| Crystal | Symmetry | System | Functional | Remark | Volume [A^3/atom] | lab value |
|---|---|---|---|---|---|---|
| ordered AlP0.5Sb0.5 | P3m1 | +3% isotropic strain within the (0001) plane | PET-OMAD-S (machine-learned potential) | - | 26 | - |
| MgCa4Se5 | R-3m | - | DFT-r2SCAN | - | 25 | - |
| TaMo2Ga | P4/mmm | - | r2SCAN+rVV10 | - | 16 | - |
| magnesium oxide | P3m1 | - | BEEF-vdW | - | 12 | MgO (Fm-3m): volume = 9.31 Å³/atom (296 K, diffraction) |
| ordered Mg2Sn0.25Ge0.75 | Pm-3m | - | DFT-PBEsol | - | 22 | - |
| Ga2O3 | R3m | - | DFT-PBEsol | - | 10 | Ga2O3 (C2/m): volume = 10.44 Å³/atom (273 K, diffraction) |
| Ga2S2Te | I4_1md | uniaxially strained by -1.5% along [100] | DFT-r2SCAN | - | 26 | - |
| LuCN2F | Cmcm | - | DFT (LDA) | - | 11 | - |
| BeZn2Te3 | P3m1 | - | SevenNet-l3i5 (machine-learned potential) | - | 27 | - |
| Ni2PtCo2 | C2/m | - | DFT-HSE06 | - | 13 | - |
| GaAuYMg | F-43m | uniaxially strained by -1% along [110] | TM | - | 20 | - |
| AlZn2AuLa | Imm2 | - | DFT-r2SCAN | - | 20 | - |
| platinum | - | - | DFT-r2SCAN | - | 15 | volume = 15.09 Å³/atom (diffraction) |
| InCdTi10 | C2/m | - | DFT-r2SCAN | - | 18 | - |
| Pt3RhCa2 | R-3m | - | AM05 | - | 18 | - |
| full-Heusler Ru2VSi | - | at 2.5 GPa | DFT-r2SCAN | not the ground state | 13 | - |
| Pb2HgSnTe4 | P4mm | - | DFT-r2SCAN | - | 33 | - |
| PdZn4La | F-43m | - | HISS | - | 18 | - |
| ordered Ga0.25Al0.75As | P-43m | -1.5% isotropic strain within the (001) plane | PET-OMat-S+D3(BJ) (machine-learned potential) | - | 22 | - |
| Sn2Si7C | R3m | +0.75% isotropic strain within the (0001) plane | DFT-HSE06 | - | 21 | - |
| YLiS2 | I4_1/amd | -1.6% isotropic strain within the (001) plane | DFT-PBEsol | - | 19 | - |
| Ba2AgAuSb2 | Pc | - | DFT-r2SCAN | - | 32 | - |
| niobium arsenide | I4_1md | - | DFT-PBEsol | - | 17 | volume = 17.39 Å³/atom (diffraction) |
| TlCsSe | C2/m | - | DFT-PBEsol | - | 40 | - |